hexagonal MgCu2 (space group P6/mmm, hexagonal) by r2SCAN => density 5.96 g/cm³, cohesive energy 3.16 eV/atom, states at Fermi level 0.346 per eV per atom; vs experiment: MgCu2 (Fd-3m): density = 5.7924 g/cm³ (single crystal, 200 K)
Sr2AsF (space group Pmmn) by the RPA on formation and cohesion (on PBEsol's orbitals) (remark: from grey As) => formation energy by the RPA -2.30 eV per atom
ramsdellite manganese dioxide by r2SCAN+U => shear modulus 84 GPa, Young's modulus 212 GPa
tetragonal CoNi2P (space group I-4, tetragonal) by PBE => volume 10.8 Å³/atom
tetragonal HoTa4C5 (space group I4/m, tetragonal) by PBE => bulk modulus 280 GPa
orthorhombic MgZr3Ga2 (space group Pmma, orthorhombic) by r2SCAN => net magnetic moment 0.00 μB/atom
SmNiO2(OH) (space group Pmc21) by r2SCAN+U (remark: 4f moments left out) => net magnetic moment 0.00 μB/atom
trigonal BaCoO2 (space group P3121, trigonal), bands: r2scan by r2SCAN => width W of the frontier d bands 2.39 eV, strongest hopping in the frontier d bands 0.400 eV, spread of the frontier d orbitals' levels 0.99 eV
BaTiO3 (space group P63/mmc) by r2SCAN+rVV10, harmonic => lowest optical phonon at Γ (negative if imaginary) by r2SCAN -118 cm⁻¹, highest phonon at Γ without the LO shift by r2SCAN 784 cm⁻¹, lowest phonon among the waves that double the cell (negative if imaginary) by r2SCAN -94 cm⁻¹, most imaginary phonon (negative, or 0 if there is none) by r2SCAN -118 cm⁻¹, top of the phonon spectrum by r2SCAN 784 cm⁻¹; vs experiment: BaTiO3 (P4mm): highest zone-centre phonon = 515 cm⁻¹ (single crystal, Raman)
tetragonal FeNbO4 (iron orthoniobate) (space group I-4m2, tetragonal) by r2SCAN+rVV10 => volume 12.2 Å³/atom; vs experiment: FeNbO4 (P2/c): volume = 10.82 Å³/atom (diffraction)
hexagonal NaBa2N (space group P63/mmc, hexagonal) by r2SCAN => net magnetic moment 0.04 μB/atom
triclinic Pd(AsF6)2 (space group P-1, triclinic) by r2SCAN+rVV10 => volume 12.2 Å³/atom
orthorhombic Hf3Os2IrGe3 (space group Ima2, orthorhombic) by r2SCAN => density 15.03 g/cm³, energy above competing phases -9 meV/atom, cohesive energy 6.76 eV/atom, states at Fermi level 0.27 per eV per atom
rhombohedral K3Au3P2 (space group R-3m, rhombohedral) by PBE => volume 28.1 Å³/atom
monoclinic Yb2SiO4 (space group C2/m, monoclinic) by r2SCAN => formation energy -3.20 eV/atom
cubic LiYZr7O16 (space group F-43m, cubic) by HSE06 => computed band gap 5.66 eV
rhombohedral KCuSc2Se4 (space group R3m, rhombohedral) by r2SCAN => density 4.51 g/cm³, energy above competing phases 16 meV/atom, cohesive energy 4.44 eV/atom
BaMg(BF4)F3 (space group R-3) by r2SCAN => electronic permittivity by r2SCAN 2.00
orthorhombic Cs2PtTe2 (space group Cmcm, orthorhombic) by optB86b-vdW => net magnetic moment 0.00 μB/atom
monoclinic FePO4 (space group P21/c) by r2SCAN+U => largest atomic moment 3.90 μB, magnetisation 0.00 T, lead of parallel spins over the best other order -29 meV per magnetic atom; vs experiment: FePO4 (Pnma): ordered moment = 4.15 μB (for Fe, at 2 K, by neutron diffraction, on a powder)
Ca3BiO3I3 (space group P21/m) by r2SCAN+rVV10 => density 4.91 g/cm³, energy above competing phases 2 meV/atom, cohesive energy 4.44 eV/atom
tetragonal Zr2FeH2 (space group I4/mmm, tetragonal) by r2SCAN => computed band gap 0.00 eV
rhombohedral Sr2Th3Pa2O13 (space group R-3m, rhombohedral) by r2SCAN => net magnetic moment 0.00 μB/atom
trigonal TlAlAs2O6 (space group P312, trigonal) by r2SCAN+rVV10 => computed least direct gap 3.77 eV
Pa2C2Te (space group P-3m1) by r2SCAN => volume 20.5 Å³/atom
monoclinic KMnFe4O8 (space group C2/m, monoclinic) by r2SCAN+U => formation energy -1.74 eV/atom
TlBiF6 (space group R-3m) by r2SCAN => net magnetic moment 0.00 μB/atom
monoclinic K2LiVO4 (space group C2/m, monoclinic) by DD-r2SCANH => excess of the least direct gap over the band gap by DD-r2SCANH 0.05 eV
tetragonal NaAg2TaTe4 (space group P-42m, tetragonal) by G0W0 with the Bethe-Salpeter equation (from r2SCAN) (remark: estimated for the indirect exciton, with the direct one at 1.95 eV) => computed optical gap by G0W0 and the Bethe-Salpeter equation 1.75 eV
orthorhombic KFePO4 (space group Pmn21, orthorhombic) by r2SCAN+U+rVV10 => formation energy -2.25 eV/atom
orthorhombic LiBO2 (lithium metaborate) (space group C222, orthorhombic) by r2SCAN => bulk modulus 186 GPa
tetragonal BaLaAlO4 (space group I4mm, tetragonal), compare: structure by PBEsol => volume in PBEsol 13.33 Å³ per atom, formation energy in PBEsol -3.148 eV per atom